{"compound": "zinc-blende GaSb", "space_group": "No. 216", "system": "+3% uniaxial strain along [001], other dimensions held", "method": "DFT-PBE", "theoretical band gap Eg [eV]": 0.0, "experiment": "unstrained GaSb (sphalerite, F-43m): band gap 0.7 eV"}
{"compound": "ordered MgI1.25Br0.75", "system": "two-dimensional crystal, +3% biaxial strain in its plane", "method": "DFT-PBEsol", "theoretical band gap Eg [eV]": 3.8}
{"compound": "LiLaV2O7", "space_group": "I-4m2", "system": "+1% uniaxial strain along [110]", "method": "DFT (LDA)", "theoretical band gap Eg [eV]": 0.2}
{"compound": "ordered In0.5Ga0.5S", "space_group": "No. 160", "method": "HSE06@PBE", "theoretical band gap Eg [eV]": 1.6}
{"compound": "Ge2Ga2S5", "space_group": "No. 164", "method": "rVV10", "theoretical band gap Eg [eV]": 0.0}
{"compound": "In3AlP2As2", "space_group": "No. 160", "method": "PBE+D3", "theoretical band gap Eg [eV]": 0.3}
{"compound": "cubic ReO3", "system": "at 15 GPa", "method": "AM05", "theoretical band gap Eg [eV]": 0.0, "experiment": "ReO3 (Pm-3m) at ambient pressure: band gap 0 eV (a metal, no gap)"}
{"compound": "Pb2ZrTiO6", "space_group": "No. 25", "method": "DFT (r2SCAN)", "theoretical band gap Eg [eV]": 2.7}
{"compound": "LiHTe", "space_group": "No. 26", "method": "HSE06@PBE", "theoretical band gap Eg [eV]": 2.9}
{"compound": "LuAlO3", "space_group": "No. 161", "system": "+1.6% biaxial strain in the (0001) plane", "method": "HSE06@PBE", "theoretical band gap Eg [eV]": 6.7}
{"compound": "delta′-NbN", "system": "+1% biaxial strain in the (0001) plane", "method": "DFT-PBEsol", "theoretical band gap Eg [eV]": 0.0, "experiment": "unstrained NbN (phase not stated): band gap 0 eV (a metal, no gap)"}
{"compound": "AgTaO3", "space_group": "Pm-3m", "method": "HSE06@PBE", "theoretical band gap Eg [eV]": 3.3}
{"compound": "BaCaNb2O6", "space_group": "P4/mmm", "system": "+1.5% biaxial strain in the (110) plane, other dimensions held", "method": "revPBE", "theoretical band gap Eg [eV]": 0.0}
{"compound": "wurtzite ZnO", "space_group": "P63mc", "method": "r2SCAN+D3(BJ)-ATM", "theoretical band gap Eg [eV]": 1.2, "experiment": "band gap 3.37 eV (wurtzite)"}
{"compound": "SrHfO3", "space_group": "No. 127", "method": "DFT (LDA)", "theoretical band gap Eg [eV]": 3.6, "experiment": "SrHfO3 (cubic perovskite, Pm-3m): band gap 6.1 eV"}
{"compound": "Pb2ZrHfO6", "space_group": "Pmm2", "system": "+1% biaxial strain in the (001) plane", "method": "DFT-PBEsol", "theoretical band gap Eg [eV]": 2.1}
{"compound": "rock-salt PbTe", "method": "hybrid DFT (HSE06)", "theoretical band gap Eg [eV]": 1.0, "experiment": "band gap 0.31 eV (direct)"}
{"compound": "PbFI", "system": "two-dimensional crystal, -0.75% biaxial strain in its plane", "method": "DFT-PBE", "theoretical band gap Eg [eV]": 2.3}
{"compound": "PbCl2", "system": "two-dimensional crystal", "method": "PBE0@PBE", "theoretical band gap Eg [eV]": 4.7}
{"compound": "TiNbN2", "space_group": "No. 123", "system": "on the lattice of ZrNbN2", "method": "LAK", "theoretical band gap Eg [eV]": 0.0}
{"compound": "Mg5Cd3Se8", "space_group": "P222", "method": "HSE06@PBE", "theoretical band gap Eg [eV]": 2.6}
{"compound": "hexagonal close-packed Ru", "method": "LDA+SOC", "theoretical band gap Eg [eV]": 0.0, "experiment": "band gap 0 eV (a metal, no gap)"}
{"compound": "InGa2P3", "space_group": "No. 44", "method": "HSE06@PBE", "theoretical band gap Eg [eV]": 2.1}
{"compound": "GaY2BN4", "space_group": "No. 156", "method": "DFT-PBEsol", "theoretical band gap Eg [eV]": 0.6}